vdW-DF2 run on NiAu2CuSn2 (Immm) finished: volume per atom = 21 Å3/atom
hybrid DFT (HSE06) run on Ta-Pt-Co-Al compound TaPtCoAl (P4mm) finished: theoretical band gap = 0.0 eV
DFT (PBEsol) run on Sr-Cd-Ag compound SrCd2Ag3 (P6/mmm) finished: E_form = -0.2 eV per atom
hybrid DFT (HSE06) run on Ba2SeSr2Te7Ti2 (P1), pressurized to 4 GPa finished: theoretical minimum direct band gap = 1.275 eV
hybrid DFT (HSE06) run on La4AgAl (P4/mmm) finished: average DOS within approximately ±0.4 eV of the Fermi level = 1.008 states/eV per atom
hybrid DFT (HSE06) run on SSe2Sr3 (P-3m1), pressurized to 1 GPa finished: theoretical band gap = 3.1 eV
DFT (r2SCAN) run on CSi (P4_2/mnm), -3% strain applied along the [100] axis finished: volume per atom = 11 Å3/atom; vs experimental value: unstrained CSi (R3m): volume 10.35 Å³/atom (diffraction)
optB88-vdW run on Bi2S3SbSc6 (C2/m), -0.8% strain applied along the [010] axis finished: average DOS within approximately ±0.4 eV of the Fermi level = 0.523 states/eV per atom
DFT (PBEsol) run on MgZn4SSe4 (R3m) (remark: without LO-TO splitting) finished: highest optical phonon frequency at Γ = 335 1/cm
DD-r2SCANH run on Na3H2F (P-3m1) finished: theoretical band gap = 6.9 eV
DFT (PBEsol) run on As4Hg2SiSn (I-4), +2% biaxial strain parallel to (001) finished: volume per atom = 26 Å3/atom
DFT (PBEsol) run on NiRhF6 (nickel rhodium fluoride) (R-3) finished: average DOS within approximately ±0.2 eV of the Fermi level = 0.768 states/eV per atom, spin polarization ratio near the Fermi energy = -59.32 %, maximum site-projected spin moment = 1.744 μB
DFT (PBEsol) run on Sc2S2O6ClF (Pm) finished: static k value = 9
HSE03 run on NbMoB2 (niobium molybdenum boride) (Amm2) finished: volume per atom = 11 Å3/atom
HSE06+D3 run on F3H2P (Cmcm) finished: lowest zone-center optical phonon frequency (negative if imaginary) = -27.49 1/cm
DFT (r2SCAN) run on Al4NP3 (P3m1) finished: volume per atom = 18 Å3/atom